DFT results

1T-NiTe2 (P-3m1) | PBE0 | spin contribution to the Ni magnetic moment 0.67 μ_B
nickel orthotellurate (R3) | r2SCAN+U | spin contribution to the Ni magnetic moment 1.70 μ_B [measured: ordered moment 1.93 μB (for Ni, 1.5 K, neutron powder diffraction)]
Ni5Pr (P6/mmm) | OFR2 (remark: 4f moments left out) | spin contribution to the Ni magnetic moment 0.40 μ_B
α-nickel monosulfide (P63/mmc) | vdW-DF-cx | spin contribution to the Ni magnetic moment 0.00 μ_B [measured: ordered moment 1.7 μB (hexagonal, for Ni, neutron diffraction)]
ilmenite nickel(II) titanate (R-3) | revPBE+D3 (remark: D3 may have made this false) | spin contribution to the Ni magnetic moment 1.50 μ_B [measured: ordered moment 2.25 μB (powder, for Ni, neutron diffraction)]
Heusler AlHfNi2 (Fm-3m) | HSE06+D3 | spin contribution to the Ni magnetic moment 0.25 μ_B
CdCl2-type nickel(II) iodide | revTPSS (remark: it relaxed far from the starting structure) | spin contribution to the Ni magnetic moment 1.33 μ_B [measured: ordered moment 1.6 μB (for Ni, at 4.2 K)]
inverse spinel NFO (Imma) | GGA-PBEsol | spin contribution to the Ni magnetic moment 1.33 μ_B [measured: NiFe2O4 (inverse spinel, Fd-3m): ordered moment 2.22 μB (for Ni, octahedral B site, neutron diffraction)]
penroseite (nickel diselenide) | PBE+D3 (remark: D3 may have made this false) | spin contribution to the Ni magnetic moment 0.00 μ_B
MgNi3C (Pm-3m) | PBE+D3 | spin contribution to the Ni magnetic moment 0.00 μ_B
NiPS3 (C2/m) | PBE0 | spin contribution to the Ni magnetic moment 1.56 μ_B [measured: ordered moment 1.05 μB (monoclinic layered honeycomb, for Ni, quoted from earlier experiment)]
NiNb2O6 (Pbcn) | revPBE+D3 (remark: D3 may have made this false) | spin contribution to the Ni magnetic moment 1.54 μ_B
pyrite-type nickel disulfide (Pa-3) | r²SCAN | spin contribution to the Ni magnetic moment 1.31 μ_B [measured: ordered moment 1.17 μB (for Ni, 4.2 K, neutron powder diffraction)]
Heusler AlTiNi2 | r2SCAN0 | spin contribution to the Ni magnetic moment 0.62 μ_B
L21 AlZrNi2 | OFR2 | spin contribution to the Ni magnetic moment 0.00 μ_B
Heusler Ni2TiGa (Fm-3m) | vdW-DF3-opt2 | spin contribution to the Ni magnetic moment 0.00 μ_B | spin contribution to the Ti magnetic moment 0.00 μ_B
austenitic GaMnNi2 | AM05 | spin contribution to the Ni magnetic moment 0.37 μ_B | spin contribution to the Mn magnetic moment 3.18 μ_B [measured: ordered moment 0.24 μB (L2_1, for Ni, extrapolated to 0 K, polarised neutron scattering), ordered moment 3.86 μB (L2_1, for Mn)]
MnCoNiLi3O6 (C2) | vdW-DF-cx | spin contribution to the Ni magnetic moment 1.41 μ_B | spin contribution to the Mn magnetic moment 2.41 μ_B
nickel orthovanadate (Cmce) | r²SCAN | spin contribution to the Ni magnetic moment 1.61 μ_B [measured: ordered moment 2.28 μB (single crystal, for Ni, 0.1 K, single-crystal neutron diffraction)]
transjordanite (dinickel phosphide) | PBE0 | spin contribution to the Ni magnetic moment 0.00 μ_B
O'3-sodium nickelate (C2/m) | LDA | spin contribution to the Ni magnetic moment 0.60 μ_B [measured: ordered moment 1 μB (monoclinic Jahn-Teller distorted layered structure, powder, for Ni, neutron diffraction)]
Ni3P (I-4) | r2SCANh | spin contribution to the Ni magnetic moment 0.00 μ_B
nickel(II) sulfate (Cmcm) | r2SCANh | spin contribution to the Ni magnetic moment 1.73 μ_B [measured: ordered moment 2.1 μB (orthorhombic, for Ni, 4.2 K)]
nickel(II) oxide (Fm-3m) | PBE+U | spin contribution to the Ni magnetic moment 1.69 μ_B [measured: ordered moment 2 μB (rock salt, for Ni)]
olivine lithium nickel phosphate | BLYP | spin contribution to the Ni magnetic moment 1.57 μ_B [measured: ordered moment 2.2 μB (for Ni, give or take 0.2, at 5 K, by neutron diffraction, on a single crystal)]
CaCu5-type lanthanum pentanickel | HSE06+D3 | spin contribution to the Ni magnetic moment 0.70 μ_B
CdCl2-type nickel(II) chloride | vdW-DF2 | spin contribution to the Ni magnetic moment 1.49 μ_B [measured: ordered moment 2.11 μB (for Ni)]
Heusler GaVNi2 | rVV10 | spin contribution to the Ni magnetic moment 0.00 μ_B | spin contribution to the V magnetic moment 0.00 μ_B
LaNiO2 (P4/mmm) | revPBE | spin contribution to the Ni magnetic moment 0.72 μ_B
C16 NiZr2 | GGA-PBEsol | spin contribution to the Ni magnetic moment 0.00 μ_B
Ni2MnIn (Fm-3m) | HSE06 | spin contribution to the Ni magnetic moment 0.95 μ_B | spin contribution to the Mn magnetic moment 4.20 μ_B [measured: ordered moment 0.2 μB (for Ni, 50 K, neutron powder diffraction), ordered moment 3.7 μB (for Mn, 15 K, XMCD)]
nichromite (nickel chromite) | AM05 | spin contribution to the Ni magnetic moment 1.19 μ_B | spin contribution to the Cr magnetic moment 2.16 μ_B [measured: NiCr2O4 (Fddd): ordered moment 1.83 μB (for Ni, 2 K, neutron powder diffraction), ordered moment 1.49 μB (for Cr, 2 K, neutron powder diffraction)]